## europium silver indium arsenide Eu4Ag3InAs4 [#187], at 1 GPa
LDA results
average volume per atom: 22 A^3/atom

## Ca4Cd4As3PCl4 [#187], +1% biaxial strain in the (0001) plane
PET-OMAD-S (machine-learned potential) results
average volume per atom: 28 A^3/atom

## LuAu3Al7 intermetallic [#167]
MACE-MPA-0 (machine-learned potential) results
average volume per atom: 18 A^3/atom
observed: volume = 17.52 Å³/atom (diffraction)

## HgSiBi2 [#156], at 3 GPa
PET-OMAD-S (machine-learned potential) results
average volume per atom: 32 A^3/atom

## hafnium niobium nitride Hf3Nb2N5 [#166]
SevenNet-0 (machine-learned potential) results
average volume per atom: 11 A^3/atom

## Ti2ZrSi2Ge [#65]
rev-vdW-DF2 results
average volume per atom: 16 A^3/atom

## niobium hafnium oxide NbHf3O8 [#10], +3% uniaxial strain along [010]
GGA-PBE results
average volume per atom: 13 A^3/atom

## PtZnAl2 intermetallic [#164]
PET-OMAD-S (machine-learned potential) results
average volume per atom: 17 A^3/atom

## sodium arsenide Na3As [#225]
PET-OMat-S (machine-learned potential) results
average volume per atom: 23 A^3/atom
observed: Na3As (P63/mmc): volume = 25.17 Å³/atom (diffraction)

## Hf3ZrO8 [Cmmm], at 5 GPa
GGA-PBEsol results
average volume per atom: 10 A^3/atom

## Ge2SnSiO8 [#6], +0.5% biaxial strain in the (001) plane
PET-OMat-S+D3(BJ) (machine-learned potential) results
average volume per atom: 10 A^3/atom

## Al2SeS [P-6m2], +3% biaxial strain in the (0001) plane
PBE+D3(BJ) results
average volume per atom: 24 A^3/atom